Calculated properties

## triclinic CaSnF5 (calcium tin fluoride) in P-1
HSE06 results
calculated band gap: 4.28 eV

## TlY2GaS4 in R-3m
r2SCAN results
calculated band gap: 1.47 eV

## hexagonal Ag1 Ge1 I3 in P6322
HSE06 results
calculated band gap: 1.99 eV

## monoclinic Li3Cu4CoO8 (lithium copper cobalt oxide) in C2/m
r2SCAN results
calculated band gap: 0.00 eV

## rhombohedral KPbF3 (potassium lead fluoride) in R3c
HSE06 results
calculated band gap: 5.34 eV

## frankdicksonite (barium fluoride)
HSE06 results
calculated band gap: 8.83 eV
lab value: band gap 10.6 eV (probably a direct gap, at 298 K, by two-photon absorption)

## trigonal LiLuZnN2 (lithium lutetium zinc nitride) in P3m1
DD-r2SCANH with spin-orbit coupling results
calculated band gap: 3.00 eV

## demicheleite-(Br) (bismuth sulfide bromide), start: PBE
GW (G0W0@PBE) results
calculated band gap: 2.65 eV
lab value: band gap 1.88 eV (SbSI type)

## SrZnGeS4 in I-4
PBEsol results
calculated band gap: 2.03 eV
lab value: SrZnGeS4 (orthorhombic, Fdd2): band gap 3.63 eV

## La6UO12 in R-3
HSE06 results
calculated band gap: 3.74 eV

## LiNbSi2O7·3H2O in P1
r2SCAN results
calculated band gap: 4.28 eV

## monoclinic Rb6Cd8O11 (rubidium cadmium oxide) in P21/c
r2SCAN results
calculated band gap: 1.16 eV